Calculated properties

Task: estimate the PBEsol+DMFT result for Mn3Pt2PdNi2 (Pmmm, no. 47).
Answer: maximum dynamically screened moment of a d shell in the paramagnetic state 3.744 Bohr magnetons and largest instantaneous d-electron local moment 3.873 Bohr magnetons

Q: What does r2SCAN give for nickel monosilicide (P21/c, no. 14)?
A: The average distance from the Ni site to its 13 nearest neighbors is 2.634 angstrom.

Q: What does r2SCAN give for MnB2SiO6 (R-3)?
A: The magnetic moment per atom is 0.50 Bohr magnetons per atom.

Q: What does HLE17 give for Fr3HI2 (P-3m1, no. 164)?
A: The effective mass of electrons is 0.57 m_e.

Task: estimate the EAM (force field) result for Co2Pd3Ni3 (Pm, no. 6).
Answer: frequency of the lowest Γ-point optical mode (negative values denote imaginary frequencies) 97.67 cm-1

Task: estimate the GLLB-SC result for Sr2Ca4SeTe5 (C2/m, no. 12).
Answer: calculated direct band gap 3.796 eV

Q: What does HSE06 give for a sheet of Hf3TiS8 (+3% biaxial strain in its plane) (remark: doubtful)?
A: The energy difference ΔE with respect to the unstrained lattice is 20.10 meV/atom.

Q: What does HSE06 give for FeCuC5N6O (I4mm, no. 107) (-0.8% biaxial strain parallel to (110))?
A: The magnetic moment per atom is 0.07 Bohr magnetons per atom.

Task: estimate the rVV10 result for LaHI2 (R3m, no. 160) (remark: doubtful).
Answer: effective mass of electrons 1.61 m_e

Task: estimate the r2SCAN result for Fe3GaC2 (P63/mmc, no. 194).
Answer: D(E) averaged from about 0.4 eV below to about 0.4 eV above E_F 0.541 states/eV per atom, spin polarization near E_F -54.94 %, Hill shear modulus 64.12 GPa, E_Hill 174.1 GPa, elastic modulus C11 284.0 GPa and elastic modulus C12 195.6 GPa

Task: estimate the HSE06 result for ordered In0.2Al0.8As0.8Sb0.2 (I-4m2, no. 119) ((001) plane strained biaxially by +2.4%, remaining dimensions unchanged).
Answer: calculated direct band gap 1.472 eV, energy difference ΔE with respect to the unstrained lattice 13.01 meV/atom and mean in-plane stress σ_∥ (positive = tensile) 3.342 GPa

Task: estimate the EAM (force field) result for TaW4Mo4 (I4/mmm).
Answer: volume per atom 16.0 Å³ per atom

Q: What does SevenNet-l3i5 (machine-learned potential) give for Ca8Li6AlCd (Cmmm, no. 65)?
A: The frequency of the lowest Γ-point optical mode (negative values denote imaginary frequencies) is 35.47 cm-1.

As measured, unstrained NaMgSb (P4/nmm) has a volume of 27.57 Å³/atom (diffraction).
Task: estimate the LAK result for NaMgSb (P4/nmm, no. 129) (+2% strain applied along the [110] axis).
Answer: volume per atom 27.8 Å³ per atom

Task: estimate the HSE06+D3 result for C14F8S2 (P21/c, no. 14).
Answer: average distance from the F site to its first coordination shell 1.334 angstrom

Q: What does PBEsol give for Mn2RuAuSb2 (P-4m2, no. 115) (+2% strain applied along the [110] axis)?
A: The D(E) averaged from about 0.2 eV below to about 0.2 eV above E_F is 0.510 states/eV per atom, the spin polarization near E_F is 53.98 %, the largest local spin magnetic moment μ_spin is 3.591 Bohr magnetons, the energy difference ΔE with respect to the unstrained lattice is 1.350 meV/atom and the stress along the uniaxial loading direction (positive for tension) is 1.138 GPa.

Q: What does PBEsol give for Mn2PtAl3 (Pmmm, no. 47) (↑↑↓↓ spin order)?
A: The a is 3.204 angstrom, the lattice constant b is 2.827 angstrom, the unit cell dimension c is 8.576 angstrom, the mass density is 8.250 g/cc and the average distance from each atom to its closest neighbor is 2.550 angstrom.

Q: What does mTASK give for KIBr2 (P63/mmc) (remark: doubtful)?
A: The hole effective mass (harmonic mean over directions) is 2.353 m_e.

Task: estimate the r2SCAN result for TiHf2TaSi4 (Pmmm, no. 47) (-0.75% strain applied along the [100] axis).
Answer: a 3.693 angstrom, lattice constant b 4.622 angstrom, unit cell dimension c 7.573 angstrom, mass density 8.968 g/cc, average distance from each atom to its closest neighbor 2.619 angstrom and smallest first-neighbour distance of hafnium 2.686 angstrom

Q: What does r2SCAN give for ScBi2SeS3Cl (Cm, no. 8) (-0.75% biaxial strain parallel to (001)) (remark: doubtful: a label or description may not fit the structure that was computed)?
A: The calculated direct band gap is 2.320 eV.

Q: What does PET-OMat-S (machine-learned potential) give for Ti4AlSiC2 (P-6m2, no. 187)?
A: The bulk modulus B is 148 GPa.

Q: What does r2SCAN give for ordered In1.75Ga0.25AsBi (Pm, no. 6) (+1% strain applied along the [010] axis)?
A: The longest center-to-vertex distance in the Bi coordination polyhedron is 2.932 angstrom and the average lateral strain is -0.282 %.

Task: estimate the optPBE-vdW result for ordered Mg0.25Zn0.75Se (C2/m, no. 12).
Answer: volume per atom 20.7 Å³ per atom

Q: What does PBEsol+SOC give for Cr2FePt9 (P4/mmm, no. 123)?
A: The magnetic moment per atom is 0.83 Bohr magnetons per atom.

Task: estimate the rev-vdW-DF2 result for MgSe2 (P63/mmc, no. 194) (remark: doubtful: the cell's symmetry or starting geometry may have kept it from a lower structure).
Answer: volume per atom 22.6 Å³ per atom

Task: estimate the r2SCAN result for Cd4HgZnTe6 (P3m1) (+2% uniaxial strain along [0001]).
Answer: volume per atom 34.5 Å³ per atom

Task: estimate the PBEsol result for Mg3InN3 (P63/mmc).
Answer: volume per atom 14.5 Å³ per atom

Task: estimate the PET-OMAD-S (machine-learned potential) result for AgCuHgSiSe4 (I-4, no. 82).
Answer: elastic modulus C44 26.09 GPa, Voigt-Reuss-Hill Poisson ratio ν_VRH 0.355, longitudinal wave velocity of the polycrystalline aggregate 3.717 km/s, isotropic aggregate V_S 1.764 km/s and Debye temperature from elastic constants 206.3 K

Task: estimate the HSE06 result for Y2AsBi (P4/mmm).
Answer: formation energy per atom -1.39 eV atom⁻¹

Q: What does G0W0+BSE give for LaAlP2O6 (R-3m) (at 5 GPa) (remark: doubtful)?
A: The ground-state direct-exciton binding energy is 1.250 eV, the energy of the lowest optically active exciton is 4.612 eV and the refractive index at 589 nm including excitonic effects is 2.071.

Q: What does HSE06 give for scandium monotelluride (P63/mmc, no. 194) (-1% biaxial strain parallel to (0001))?
A: The calculated bandgap is 0.00 eV.

Q: What does AM05 give for GaGeBi2 (Fm-3m, no. 225)?
A: The volume per atom is 24.2 Å³ per atom.